| compound | symmetry | method | average volume per atom [Å³/atom] | expt. |
|---|---|---|---|---|
| CaIrO3 | Pnma | DFT-r2SCAN | 11.4 | CaIrO3 (Cmcm): volume 11.30 Å³/atom (100 K, diffraction) |
| PdNi5 | P-62m | MEAM (force field) | 11.7 | - |
| LiCu2AgO4 | Pmm2 | DFT-r2SCAN | 11.2 | - |
| orthorhombic ordered Cd0.25Hg0.75S0.25Te0.75 | Amm2, no. 38 | B3LYP | 35.0 | - |
| SiC | P42/mnm | DFT-HSE06 | 10.7 | SiC (R3m): volume 10.33 Å³/atom (diffraction) |
| rhombohedral Sc4CuAg3O8 | R-3m, no. 166 | DFT-r2SCAN | 13.6 | - |
| orthorhombic ZrI2Cl | Amm2, no. 38 | rev-vdW-DF2 | 35.0 | - |
| tetragonal In4SnTe5 | I4/mmm, no. 139 | DFT-r2SCAN | 30.7 | - |